When Cu2BaGeS4 (space group P3121) (-0.8% biaxial strain in the (0001) plane) is calculated with HSE, the calculated band gap is 2.43 eV. Experimentally, unstrained Cu2BaGeS4 (P3121) has a band gap of 2.47 eV (powder).
We ran r²SCAN+D4 on AlB4N5 (space group Imm2) (remark: doubtful: it includes the strain energy of another functional's geometry) and found that its formation energy is -1.27 eV/atom.
We ran r²SCAN+D3(BJ) on InSiS3 (space group C2/m) and found that its bulk modulus is 28 GPa.
When HgNa2BrCl3 (space group Amm2) is calculated with r²SCAN (remark: doubtful), the hole mass (harmonic mean over directions) is 1.412 m_e.
When RbLiCdSe2 (space group I-4m2) is calculated with PET-MAD-S 1.6+D3(BJ) (machine-learned potential) (remark: without LO-TO splitting), the highest zone-center phonon is 310 cm-1.
We ran r²SCAN on ordered BeGeP1.5As0.5 (space group C2) and found that its volume is 18.0 Å³/atom.
We ran PET-OMat-S (machine-learned potential) on hexagonal zinc telluride (space group P63mc) (+1.2% biaxial strain in the (0001) plane) and found that its volume is 30.1 Å³/atom. Experiment gives unstrained ZnTe (P63mc) a volume of 27.59 Å³/atom (diffraction).
When Sn2ZnY (space group P4/nmm) (-0.5% biaxial strain in the (001) plane) is calculated with GGA-PBEsol, the density of states within about 0.2 eV of the Fermi level is 0.409 states/eV per atom, the energy relative to the unstrained cell is 0.429 meV/atom and the mean in-plane stress, positive in tension is -0.648 GPa.